monoclinic ZrTi6PtSi8 in Pm, no. 6, at p = 7.5 GPa by vdW-DF-cx => DOS within ~0.4 eV of E_F 0.497 states/eV per atom
Cr3TaCN3 in P3m1, +1.6% uniaxial strain along [0001] by DFT (r2SCAN) (remark: without LO-TO splitting) => highest optical phonon frequency at Γ 728 cm^-1
Cs2RbF3 in I4/mmm by DFT (PBE) (remark: without LO-TO splitting) => highest optical phonon frequency at Γ 187 cm^-1
GaScB2N4 in Cm, on the lattice of GaAlB2N4 by DFT (PBEsol) => min. optical phonon freq. at Γ (imag. as negative) 101.6 cm^-1, ε_∞ (isotropic average) 6.566, mean long-wavelength refractive index 2.562
perovskite potassium cobalt fluoride in Pm-3m, no. 221 by DFT (PBEsol) (remark: not the ground state) => cell volume per atom 13.1 Å3/atom; vs measured: volume 13.49 Å³/atom (diffraction)
monoclinic Ge2In2STe4 in Cm, no. 8 by MS2 (remark: doubtful: it includes the strain energy of another functional's geometry) => E_form -0.14 eV per atom
trigonal La2YLuO6 in P3m1, no. 156, -1% equibiaxial strain in (0001) by SevenNet-l3i5 (machine-learned potential) => cell volume per atom 14.8 Å3/atom
orthorhombic Ag3CuIn8 in C222, no. 21, -2.4% strain along the [100] axis, no transverse cell relaxation by DFT (PBE) (remark: doubtful) => elastic strain energy 2.911 meV/atom